Calculations on hexagonal FeSe (P6_3/mmc, hexagonal) ((0001)-plane biaxial strain: +1.5%) with DFT (PBEsol) yield a N(E) within ~0.2 eV of E_F of 1.083 states/eV per atom, an average band velocity magnitude at E_F of 3.049 10⁵ m/s, a DOS spin polarization near E_F of -43.82 % and a maximum site-projected spin moment of 2.386 Bohr magnetons.
With RPBE, we obtain for HgMnSSe (P3m1, trigonal) (at 2 GPa) (remark: doubtful) a N(E) within ~0.2 eV of E_F of 0.057 states/eV per atom and a DOS spin polarization near E_F of 10.31 %.
With rev-vdW-DF2, we obtain for TaMoS2Te2 (P-6m2) (+1.6% uniaxial strain along [0001], other dimensions held) a N(E) within ~0.2 eV of E_F of 0.714 states/eV per atom, an energy relative to the unstrained structure of 0.601 meV/atom and a uniaxial stress σ (positive in tension) of 0.701 GPa.
Calculations on BaZrTe6 (barium zirconium telluride) (Amm2, orthorhombic) ((001)-plane biaxial strain: +1.5%) with DFT (r2SCAN) yield a N(E) within ~0.2 eV of E_F of 0.405 states/eV per atom.
With DFT (PBE), we obtain for intermetallic Nb2TiRe (P2/m, monoclinic) ((001)-plane biaxial strain: -1.2%) a N(E) within ~0.2 eV of E_F of 1.048 states/eV per atom, an energy relative to the unstrained structure of 4.505 meV/atom and an average in-plane stress (σ_xx + σ_yy)/2 (tensile > 0) of -3.213 GPa.
With DFT (r2SCAN), we obtain for nickeline (NiAs) (at 10 GPa) a N(E) within ~0.2 eV of E_F of 0.461 states/eV per atom and an average band velocity magnitude at E_F of 6.125 10⁵ m/s.
Calculations on AuGaTe2 (gold gallium telluride) (P4/nmm, tetragonal) with r2SCAN+rVV10 (remark: doubtful) yield a N(E) within ~0.2 eV of E_F of 0.348 states/eV per atom.
With rev-vdW-DF2, we obtain for HfSSe (R3m, rhombohedral) (lattice fixed to that of MoSSe) a N(E) within ~0.2 eV of E_F of 0.530 states/eV per atom and an average band velocity magnitude at E_F of 2.858 10⁵ m/s.
With rSCAN, we obtain for intermetallic Al2WMo (C2/m, monoclinic) a N(E) within ~0.2 eV of E_F of 0.486 states/eV per atom and an average band velocity magnitude at E_F of 6.752 10⁵ m/s.
Calculations on PtVSe2Te2 (Pm, monoclinic) with DFT (PBE) (remark: doubtful) yield a N(E) within ~0.2 eV of E_F of 0.276 states/eV per atom and a DOS spin polarization near E_F of 44.87 %.
With DFT (PBEsol), we obtain for Mn2AlB2 MAB phase (Cmmm) a N(E) within ~0.2 eV of E_F of 0.553 states/eV per atom, a DOS spin polarization near E_F of 28.26 % and a maximum site-projected spin moment of 0.394 Bohr magnetons. In the lab, it shows an ordered moment of 0.71 μB (for Mn, 1.6 K, neutron powder diffraction).
Calculations on Ba2HfZrTe6 (barium hafnium zirconium telluride) (P-3m1, trigonal) with RPBE yield a N(E) within ~0.2 eV of E_F of 0.355 states/eV per atom.
Calculations on CdCoSi2As2 (R3m, rhombohedral) with DFT (PBE) yield a N(E) within ~0.2 eV of E_F of 0.552 states/eV per atom.
Calculations on CdSiN2 (P-6m2, hexagonal) (lattice fixed to that of ZnSiN2) with PBE+D3(BJ) yield a N(E) within ~0.2 eV of E_F of 0.351 states/eV per atom and an average band velocity magnitude at E_F of 5.562 10⁵ m/s.
With DFT-LDA, we obtain for intermetallic FeCoNi (P3m1, trigonal) ([0001] axis strained uniaxially by +2%) a N(E) within ~0.2 eV of E_F of 1.402 states/eV per atom, an average band velocity magnitude at E_F of 2.395 10⁵ m/s, a DOS spin polarization near E_F of -38.71 % and a maximum site-projected spin moment of 2.078 Bohr magnetons.
With DFT (PBE), we obtain for TiVGe4 (titanium vanadium germanide) (F222, orthorhombic) a N(E) within ~0.2 eV of E_F of 0.424 states/eV per atom.
With LAK, we obtain for LuCd3 (Fm-3m) (at 3 GPa) a N(E) within ~0.2 eV of E_F of 0.290 states/eV per atom and an average band velocity magnitude at E_F of 9.461 10⁵ m/s.
With PBE+D3(BJ), we obtain for ScTe2Sb3Se (R3m) (remark: doubtful) a N(E) within ~0.2 eV of E_F of 0.166 states/eV per atom.
With DFT (PBEsol), we obtain for RuGe2 (Fm-3m) (on the lattice of RuCu2) a N(E) within ~0.2 eV of E_F of 0.720 states/eV per atom.
With DFT (PBEsol), we obtain for intermetallic Ta3Nb3Ga2 (Pmm2, orthorhombic) ([100] axis strained uniaxially by -2%) a N(E) within ~0.2 eV of E_F of 1.243 states/eV per atom, an energy relative to the unstrained structure of 5.590 meV/atom and a uniaxial stress σ (positive in tension) of -5.604 GPa.
Calculations on Ti2PtPdSi4 (titanium platinum palladium silicide) (Pm, monoclinic) ([010] axis strained by +2%, remaining dimensions unchanged) with optB88-vdW yield a N(E) within ~0.2 eV of E_F of 0.439 states/eV per atom.
Calculations on W2C (tungsten carbide) (Pnnm, orthorhombic) with DFT (PBEsol) yield a N(E) within ~0.2 eV of E_F of 0.501 states/eV per atom and a relative energy E_rel (reference: P-31m structure) of -11.13 meV/atom.
With DFT (PBE), we obtain for NiCu3 (C2/m) (+2.25% biaxial strain in the (001) plane, other dimensions held) a N(E) within ~0.2 eV of E_F of 0.542 states/eV per atom.
Calculations on InGa3Te4 (indium gallium telluride) (P3m1, trigonal) ((0001)-plane biaxial strain: +2%) with DFT-LDA yield a N(E) within ~0.2 eV of E_F of 0.026 states/eV per atom, an energy relative to the unstrained structure of 6.196 meV/atom and an average in-plane stress (σ_xx + σ_yy)/2 (tensile > 0) of 1.542 GPa.